First-principles data

Compound; Space group; System; Theory; Remark; Result; measured
α-V2O5; Pmmn; Sc substituting for V, 1 in 8; PBEsol; doubtful: it relaxed to a cell whose proportions differ from the given one's by over 8%; "calculated widest band gap in the vicinity of the Fermi level 0.826 eV; calculated energy gap between occupied and unoccupied states 0.000 eV"; undoped V2O5 (Pmmn): band gap = 2.3 eV
scheelite-type YVO4; I41/a; In substituting for Y, 1 in 4; optB88-vdW; -; "calculated widest band gap in the vicinity of the Fermi level 2.508 eV; calculated energy gap between occupied and unoccupied states 2.508 eV"; undoped YVO4 (I41/amd): band gap = 3.8 eV
rhombohedral Ge₂Bi₂S₂Te₃; R3m; phosphorus substituting for sulfur (next to 3 Bi), substituted fraction x = 1/8; N12; -; "calculated widest band gap in the vicinity of the Fermi level 0.475 eV; calculated energy gap between occupied and unoccupied states 0.000 eV"; -
Li3TaO4; I-43m; Zn substituting for Li, 1 in 12; PBEsol+SOC; -; "calculated widest band gap in the vicinity of the Fermi level 3.113 eV; calculated energy gap between occupied and unoccupied states 0.137 eV"; undoped Li3TaO4 (alloy, Fm-3m): band gap = 4.65 eV
monoclinic SbP₅; Cm; arsenic substituting for phosphorus (site 2 of 5), substituted fraction x = 1/30; HSE06+D3(BJ); -; "calculated widest band gap in the vicinity of the Fermi level 0.246 eV; calculated energy gap between occupied and unoccupied states 0.246 eV"; -
scheelite-type BaMoO₄; -; manganese substituting for molybdenum, substituted fraction x = 1/4; evGW@r²SCAN; doubtful; calculated widest band gap in the vicinity of the Fermi level 3.383 eV; BaMoO4 (I41/a): optical gap = 4.43 eV (at an unstated temperature, by optical absorption, on a single crystal)
In2GaN3; P-4m2; neutral N vacancy (site 1 of 3), 48-atom cell; HSE06; -; "calculated widest band gap in the vicinity of the Fermi level 1.286 eV; calculated energy gap between occupied and unoccupied states 0.000 eV"; -
trigonal In₃GaPAs₃; P3m1; tellurium substituting for arsenic (next to 3 Ga and 1 In), substituted fraction x = 1/12; r2SCAN; -; "calculated widest band gap in the vicinity of the Fermi level 0.231 eV; calculated energy gap between occupied and unoccupied states 0.000 eV"; -
monoclinic TlAlI₄; P2₁/c; neutral antisite aluminum on the thallium sublattice, calculated in a cell of 24 atoms; DD-r²SCANH; -; "calculated widest band gap in the vicinity of the Fermi level 4.686 eV; calculated energy gap between occupied and unoccupied states 4.686 eV"; -
rhombohedral KScTl₂I₆; R3; neutral thallium interstitial, calculated in a cell of 30 atoms; LC-ωPBE; doubtful; calculated widest band gap in the vicinity of the Fermi level 5.505 eV; -
rhombohedral Cd₅Zn₂Se₃Te₄; R3m; neutral cadmium vacancy defect (site 1 of 5), calculated in a cell of 42 atoms; HSE06; doubtful: the run may have ended in a false, metastable or unconverged electronic or spin state; "calculated widest band gap in the vicinity of the Fermi level 1.540 eV; calculated energy gap between occupied and unoccupied states 0.000 eV"; -
β-BaV₂P₄O₁₄; -; cadmium substituting for vanadium, substituted fraction x = 1/4; HSE06; doubtful; calculated widest band gap in the vicinity of the Fermi level 2.141 eV; -
tetragonal Ba₂Ag₂SeTeF₂; P4mm; neutral antisite silver on the selenium sublattice, calculated in a cell of 32 atoms; r²SCANh; doubtful; "calculated widest band gap in the vicinity of the Fermi level 1.557 eV; cell spin magnetic moment 1 μ_B"; -
monoclinic Pb₆SnSe₄Te₃; Cm; neutral selenium vacancy defect (site 2 of 4), calculated in a cell of 42 atoms; HSE06; doubtful; calculated widest band gap in the vicinity of the Fermi level 0.462 eV; -
monoclinic Mg₂MnO₃; C2/m; lithium substituting for magnesium, substituted fraction x = 1/8; r²SCANh; doubtful; calculated widest band gap in the vicinity of the Fermi level 1.467 eV; -
rhombohedral RbK₂BiI₆; R3; lead substituting for bismuth, substituted fraction x = 1/4; HSE06; -; "calculated widest band gap in the vicinity of the Fermi level 2.872 eV; calculated energy gap between occupied and unoccupied states 0.553 eV; cell spin magnetic moment 1 μ_B; largest on-site spin moment 0.127 μ_B"; -
monoclinic SrZrO₃; C2/m; neutral strontium vacancy defect, calculated in a cell of 40 atoms; r2SCAN; -; "calculated widest band gap in the vicinity of the Fermi level 3.716 eV; calculated energy gap between occupied and unoccupied states 0.026 eV"; -
CuBS2; I-42d; Ni substituting for Cu, 1 in 8; DD-PBE0; -; "calculated widest band gap in the vicinity of the Fermi level 1.856 eV; calculated energy gap between occupied and unoccupied states 1.856 eV; cell spin magnetic moment 1 μ_B; largest on-site spin moment 0.796 μ_B"; undoped CuBS2 (I-42d): band gap = 3.61 eV (powder, UV-Vis diffuse reflectance)
triclinic NaAuPbSe₂; P1̄; neutral gold interstitial, calculated in a cell of 30 atoms; r²SCAN+SOC; -; "calculated widest band gap in the vicinity of the Fermi level 0.805 eV; calculated energy gap between occupied and unoccupied states 0.000 eV"; -
Li4Sr3Si2N6; C2/m; P substituting for N (7-fold site), 1 in 18; HSE06; -; "calculated widest band gap in the vicinity of the Fermi level 3.101 eV; calculated energy gap between occupied and unoccupied states 3.101 eV"; -
rhombohedral Ga₈PAs₄Sb₃; R3m; -; LC-ωPBE; -; "calculated widest band gap in the vicinity of the Fermi level 4.297 eV; calculated energy gap between occupied and unoccupied states 4.297 eV"; -
Cd4SSe2Te; Amm2; -; HSE06; -; "calculated widest band gap in the vicinity of the Fermi level 1.088 eV; calculated energy gap between occupied and unoccupied states 1.088 eV"; -
orthorhombic MgHg₂SSe₂; Cmc2₁; bismuth substituting for mercury, substituted fraction x = 1/12; r2SCAN; -; "calculated widest band gap in the vicinity of the Fermi level 0.934 eV; calculated energy gap between occupied and unoccupied states 0.000 eV"; -
NaLa2NbO6; R3; Pb substituting for La (site 2 of 2), 1 in 6; HSE06; -; "calculated widest band gap in the vicinity of the Fermi level 2.937 eV; calculated energy gap between occupied and unoccupied states 0.966 eV; cell spin magnetic moment 1 μ_B; largest on-site spin moment 0.158 μ_B"; -
monoclinic ZrTiS₄; C2/m; bromine substituting for sulfur (next to 2 Ti and 1 Zr), substituted fraction x = 1/24; DD-PBE0; -; "calculated widest band gap in the vicinity of the Fermi level 0.806 eV; calculated energy gap between occupied and unoccupied states 0.000 eV"; -
Sr2CN2ClBr; Cm; -; WC; -; "calculated widest band gap in the vicinity of the Fermi level 4.267 eV; calculated energy gap between occupied and unoccupied states 4.267 eV"; -
AgCu2PS4; Pmn21; Cd substituting for Ag, 1 in 4; PBEsol; doubtful; calculated widest band gap in the vicinity of the Fermi level 0.368 eV; -
trigonal MgZnO₂; P3m1; silver substituting for magnesium (site 2 of 3), substituted fraction x = 1/9; r2SCAN; doubtful; calculated widest band gap in the vicinity of the Fermi level 1.610 eV; Mg0.5Zn0.5O (alloy): band gap = 4.5 eV (film)
tetragonal LaVO₄; -; gallium substituting for vanadium, substituted fraction x = 1/6; WC; -; "calculated widest band gap in the vicinity of the Fermi level 2.861 eV; calculated energy gap between occupied and unoccupied states 0.000 eV"; undoped LaVO4 (monoclinic monazite, P21/c): band gap = 3.5 eV (powder)
HfSiO4; I41/amd; Zn substituting for Si, 1 in 8; DD-RSH-CAM; -; "calculated widest band gap in the vicinity of the Fermi level 6.124 eV; calculated energy gap between occupied and unoccupied states 2.367 eV; cell spin magnetic moment 2 μ_B; largest on-site spin moment 0.426 μ_B"; undoped HfSiO4 (amorphous): band gap = 6.0 eV
CuWO3F2; P21/m; Ag substituting for Cu, 1 in 4; DSH; doubtful; calculated widest band gap in the vicinity of the Fermi level 4.128 eV; -
trigonal Cd₅Zn₃S₈; P3m1; gallium substituting for cadmium (site 2 of 5), substituted fraction x = 1/15; PBEsol; -; "calculated widest band gap in the vicinity of the Fermi level 0.934 eV; calculated energy gap between occupied and unoccupied states 0.000 eV"; -